Computed values

With r2SCAN+rVV10, we obtain for Y$_{2}$Bi$_{4}$O$_{8}$Te (P4$_{2}$/mcm) a volume per atom of 20.6 Å3/atom.
Calculations on Zr$_{2}$CuSi$_{2}$PSe (P4/nmm) with r2SCAN, for its lowest face yield a γ$_{s}$ of 0.13 J m⁻² and a workfunction ϕ of 4.87 eV.
With r2SCAN+rVV10, we obtain for CsHf$_{12}$Ga$_{3}$C$_{6}$Bi$_{6}$ (P-62m) a theoretical energy band gap of 0.00 eV.
Calculations on the (1 1 3) Sc$_{8}$ThGe$_{2}$S$_{8}$ surface (P2/m) with r2SCAN yield a specific surface energy of 0.65 J m⁻².
Calculations on MgTa$_{2}$O$_{6}$ (I4$_{1}$/amd) with HSE06 yield a volume per atom of 12.8 Å3/atom. In experiments on MgTa2O6 (P42/mnm), the volume is 11.38 Å³/atom (diffraction).
With r2SCAN+rVV10, we obtain for SrHf2N3 (P-3m1) a specific surface energy of the easiest face in its most favourable termination of 1.35 J m⁻² and an electron work function for the energetically most favorable surface orientation and termination of 3.34 eV.
Calculations on Zr$_{3}$Ir$_{3}$GaSi$_{2}$ (P-62m) with PBEsol yield a net magnetization of 0.00 μB per atom.
Calculations on Sr2Si3O8 (P21/c) with r2SCAN yield a shear modulus of 29 GPa and a tensile modulus of 75 GPa.
With r2SCAN+rVV10, we obtain for Ba$_{2}$AgBiO$_{6}$ (Fm-3m) a theoretical energy band gap of 0.00 eV.
With r2SCAN+rVV10, against HSE06's band edges, we obtain for Bi-site Sn ($\mathrm{Sn_{Bi}}$) in Bi$_{2}$Cd$_{3}$I$_{12}$ (P-31m) an E$_{A}$ − E$_{V}$ of 1.46 eV, an ionization energy of the deepest defect level, measured from the nearer band edge of 1.46 eV, a photon energy ħω_max at the maximum of the defect emission band of 1.16 eV and a classical barrier for nonradiative carrier capture of 0.74 eV.
Calculations on SrMg2Se3 (P-3m1) with r2SCAN+rVV10 yield an E$_{b}$ (hydrogenic donor) of 36.2 meV, an a$_{B}$* of a hydrogen-like donor of 12.7 Å and a static dielectric constant for point-charge screening of 15.3.
With r2SCAN+rVV10, we obtain for ZnSb$_{2}$O$_{4}$ (Pbcn) a net magnetization of 0.00 μB per atom.
Calculations on the (101) surface of Ta3WNi2 (Fmm2) (no spin) with r2SCAN yield a specific surface energy of 3.03 J m⁻².
Calculations on Zr$_{5}$ZnSb$_{2}$ (I4/mcm) with r2SCAN yield a net magnetization of 0.00 μB per atom.
With r2SCAN, we obtain for LiF (Pnma) a volume per atom of 8.8 Å3/atom. In the lab, LiF (Fm-3m) shows a volume of 8.17 Å³/atom (diffraction).
Calculations on a S monovacancy ($\mathrm{V_{S}}$) in SiTeS (P2$_{1}$/c) with the study of a defect in HSE06 (with r2SCAN+rVV10's lattice and size correction) yield a donor level below the CBM (HSE06) of 2.70 eV, a defect acceptor charge transition level (CTL) relative to E$_{V}$ from the HSE06 hybrid functional of 2.42 eV and a HSE06 energy separation between the deepest sulfur vacancy level and the nearer band edge of 0.29 eV.
With r2SCAN, we obtain for Ba8Al10O5(BO3)12 (P-1) a K$_{0}$ of 74 GPa.
With r2SCAN, we obtain for HfGeTe (P4/nmm) a volume per atom of 23.8 Å3/atom. When HfGeTe (P4/nmm) is measured, the volume is 21.22 Å³/atom (diffraction).
Calculations on β-CuI (P-3m1) with r2SCAN yield a shear modulus of 8.3 GPa and a tensile modulus of 21.4 GPa.
With LDA, we obtain for In$_{3}$N (Imm2) a formation enthalpy of 0.12 eV per atom.
Calculations on the (2 1 0) AuBe5-type ZrCu$_{5}$ surface with r2SCAN yield a specific surface energy of 1.94 J m⁻².
Calculations on PdF$_{2}$ (I4/m) with r2SCAN yield a K$_{0}$ of 44 GPa.
With HSE06, we obtain for Li$_{17}$N$_{6}$H (P31m) a net magnetization of 0.00 μB per atom.
With r2SCAN, we obtain for the (1 1 0) HfW$_{2}$N$_{4}$ surface (Pnnm) a work function Φ of 4.53 eV.
With r2SCAN, we obtain for Ni$_{9}$Zn$_{2}$Ga$_{6}$Al (P1) a r²SCAN ΔE$_{ads}$(H) of -0.51 eV, a ΔE$_{ads}$(CH$_{3}$) at the r²SCAN level of 0.68 eV and a difference in adsorption energy (H minus CH$_{3}$) at the r2SCAN level of -1.19 eV.
Calculations on Ti$_{8}$B$_{16}$H (P-6m2) with r2SCAN yield a net magnetization of 0.00 μB per atom.
With r2SCAN, we obtain for Zr$_{2}$Si$_{2}$SbTe (P4/nmm) a formation enthalpy of -0.77 eV per atom.
Calculations on CuMgZnAlSe$_{4}$ (I-4) with r2SCAN yield a K$_{0}$ of 63 GPa.
Calculations on BiAuO3 (Pbcm) with HSE06 yield a net magnetization of 0.00 μB per atom.
With G0W0 from r2SCAN, we obtain for Ga2Se5 (C2/m) a theoretical G0W0 band gap of 1.82 eV.
With LDA, we obtain for the (0 0 1) GaTh$_{2}$N$_{2}$ surface (P4/nmm) a work function Φ of 4.69 eV.
Calculations on Bi$_{4}$Te$_{3}$Se$_{3}$ (R3m) with HSE06+D3 yield a net magnetization of 0.00 μB per atom.